First-principles data

At the BLYP level, Ti2RuNiBi2 (space group I-42d) shows a calculated E_g (direct) of 0.597 eV.
At the PBEsol level, orthorhombic silver antimony ditelluride (space group Cmmm, No. 65) shows a compression modulus of 62 GPa. Experiment gives AgSbTe2 (rocksalt (B1), disordered Ag/Sb, Fm-3m) a bulk modulus of 45 GPa (powder, 300 K, high-pressure X-ray diffraction).
According to r2SCAN, cubic potassium metaniobate (space group Pm-3m, No. 221) (uniaxial strain ∥ [001]: +0.5%) has a median optical excitation energy of 5.479 eV, a ΔE vs. the undeformed cell of 0.328 meV/atom and a uniaxial stress (tension positive) of 1.936 GPa.
At the r2SCAN level, orthorhombic ordered ScSn₀.₇₅Ge₀.₂₅ (space group Pmm2, No. 25) (uniaxial strain ∥ [001]: -1%) shows a density of electronic states g(E) within roughly 0.2 eV on either side of the Fermi level of 0.542 states/eV per atom, a ΔE vs. the undeformed cell of 1.304 meV/atom and a uniaxial stress (tension positive) of -1.690 GPa.
At the MGGAC level, cubic WRhCoCu (space group F-43m, No. 216) (remark: doubtful) shows a magnetic moment of 0.28 μB/atom.
According to SOGGA11, tetragonal SnCd₃Se₄ (space group I4/mmm, No. 139) (ε_biax = -3% in the (001) plane, all other strains zero) has a density of electronic states g(E) within roughly 0.2 eV on either side of the Fermi level of 0.166 states/eV per atom, a ΔE vs. the undeformed cell of 28.07 meV/atom and an average in-plane stress (σ_xx + σ_yy)/2 (tensile > 0) of -6.311 GPa.
At the PET-OMAD-S+D3(BJ) (machine-learned potential) level, monoclinic ordered Sc₀.₅In₀.₂₅Al₀.₂₅N (space group Cm, No. 8) shows an enthalpy of formation of -1.38 eV per atom.
According to r²SCAN+rVV10, tetragonal LiY₂Cu₂ (space group P4/mbm, No. 127) has a cell volume per atom of 21.1 Å³/atom.
At the r2SCAN level, cubic cadmium polonide (space group F-43m, No. 216) shows a cell volume per atom of 38.5 Å³/atom. Experiment gives CdPo (F-43m) a volume of 37.01 Å³/atom (diffraction).
At the PBEsol level, MoRuCo (space group P21/m) shows a density of electronic states g(E) within roughly 0.2 eV on either side of the Fermi level of 1.104 states/eV per atom, a shear modulus (VRH average) of 136.2 GPa, a VRH Young's modulus of 354.8 GPa, a ν_H of 0.302, an isotropic aggregate V_P of 6.607 km/s and a transverse sound velocity v_t of the polycrystalline aggregate of 3.518 km/s.
At the r2SCAN level, tetragonal Li₂SrGeSe₄ (space group I-42m, No. 121) shows a cell volume per atom of 24.3 Å³/atom.
According to PBEsol, Nb2CoAl4 (space group Cm) has a density of electronic states g(E) within roughly 0.2 eV on either side of the Fermi level of 0.577 states/eV per atom, a spin polarization near E_F of -5.46 % and a maximum site-projected spin moment of 0.414 μ_B.
According to PET-OMat-S (machine-learned potential), rhombohedral In₆Se₃S₂ (space group R-3m, No. 166) has a cell volume per atom of 26.4 Å³/atom.
According to GLLB-SC, 3C-carborundum (space group F-43m, No. 216) (-1% (111) biaxial strain) has a conduction-band effective mass of 0.30 m₀. In experiments on unstrained SiC (3C, F-43m), the electron mass is 0.32 m_e (conductivity).
According to r2SCAN, LiNbO3-type magnesium titanium trioxide (uniaxial strain ∥ [1-100]: +1.5%) has a hole eff. mass (directional harmonic avg.) of 2.067 m₀, a ΔE vs. the undeformed cell of 1.786 meV/atom and a uniaxial stress (tension positive) of 3.744 GPa.
At the optB88-vdW level, orthorhombic VHf₂NbO₈ (space group Cmm2, No. 35) shows a magnetic moment of 0.17 μB/atom.
At the r2SCAN level, Au5Ag4Bi (space group P3m1) shows an enthalpy of formation of 0.12 eV per atom.
At the PBEsol level, hexagonal TiAgGa (space group P6₃/mmc, No. 194) (+1% (0001) biaxial strain) shows a cell volume per atom of 16.1 Å³/atom.
At the SevenNet-l3i5 (machine-learned potential) level, cubic Ir₇Co (space group Fm-3m, No. 225) shows a cell volume per atom of 14.2 Å³/atom.
At the RS-DDH level, triclinic C₁₆H₈F₆O₆S₂ (space group P-1, No. 2) (at 6 GPa) shows a calculated electronic band gap of 3.57 eV.
According to HSE06, orthorhombic HfRhP (space group Pnma, No. 62) (-1.5% (001) biaxial strain) has a cell volume per atom of 14.6 Å³/atom.
According to PET-MAD-S 1.6 (machine-learned potential), tetragonal HfIrSi₅ (space group P4/mmm, No. 123) (remark: without LO-TO splitting) has a highest optical phonon frequency at Γ of 346 1/cm.
According to rVV10, CH7Ga3O (space group P-1) (-1.2% biaxial strain in the (010) plane) (remark: doubtful) has a hole eff. mass (directional harmonic avg.) of 1.002 m₀.
At the HISS level, a 2D sheet of ordered W₀.₅Mo₀.₅S₁.₅Se₀.₅ (uniaxial strain ε_yy = +2%, y in-plane and ⊥ shortest lattice vector) (remark: doubtful) shows an electron affinity of 4.39 eV.
At the PBEsol level, tetragonal Ta₅WCr₄ (space group P4/mmm, No. 123) shows a frequency of the lowest Γ-point optical mode (negative values denote imaginary frequencies) of 37.85 1/cm.
At the BLYP level, tetragonal CaMnAs (space group P4/nmm, No. 129) (at 4.5 GPa) shows a magnetic moment of 0.78 μB/atom.
At the CHGNet 0.3.0 (machine-learned potential) level, D019 Fe3Ga (space group P63/mmc) shows a cell volume per atom of 12.1 Å³/atom. Experimentally, Fe3Ga (Pm-3m) has a volume of 12.45 Å³/atom (diffraction).
At the PET-OMat-S (machine-learned potential) level, trigonal Mn₂Rh₃Sb (space group P-3m1, No. 164) shows a shear modulus (VRH average) of 41.28 GPa, a VRH Young's modulus of 114.4 GPa, an elastic stiffness coefficient c11 of 259.3 GPa, an elastic stiffness coefficient c12 of 132.5 GPa, an elastic stiffness coefficient c13 of 110.3 GPa and an elastic stiffness coefficient c33 of 284.5 GPa.
At the HSE06 level, Hg2Be3Se3Te2 (space group Cm) (-1% uniaxial strain along [010]) shows a calculated E_g (direct) of 1.300 eV, a ΔE vs. the undeformed cell of 0.606 meV/atom and a uniaxial stress (tension positive) of -0.773 GPa.
At the LDA level, monoclinic Co₃IrGe₄ (space group C2/m, No. 12) shows a density of electronic states g(E) within roughly 0.2 eV on either side of the Fermi level of 0.553 states/eV per atom.
At the HSE06 level, Mg6AgGa2 (space group P-62m) (on the lattice of Mg6CuGa2) shows a calculated electronic band gap of 0.00 eV.
According to PBEsol, tetragonal Hf₂Pt₂GaBi (space group P-4m2, No. 115) has a calculated electronic band gap of 0.63 eV.